Calculated properties

manganese selenide (R-3m), pressurized to 4 GPa by PBE -> atomic volume 19 Å³ per atom [measured: MnSe (P63mc) at ambient pressure: volume 24.70 Å³/atom (diffraction)]
Ti4C3N (R-3m), (0001) plane strained biaxially by +2.4% by GFN1-xTB (tight binding) -> atomic volume 10 Å³ per atom
Mn6AlBSb (P-6), no spin by PBE -> atomic volume 12 Å³ per atom
Ga3Al2N5 (I-4m2) by PET-MAD-S 1.6 (machine-learned potential) -> atomic volume 11 Å³ per atom
CoPd3Ni2Si3 (I-4m2), pressurized to 6 GPa by r2SCAN -> atomic volume 14 Å³ per atom
BaSr2O3 (P-3m1), ordered, space group P-3m1, 17% unlike pairs by rigid-ion Morse (force field) -> atomic volume 18 Å³ per atom
ordered Ta0.125Nb0.875N (Pmm2) by r2SCAN -> atomic volume 11 Å³ per atom
ordered Ge0.5Si0.5O2 (F-43m) by PBE -> atomic volume 19 Å³ per atom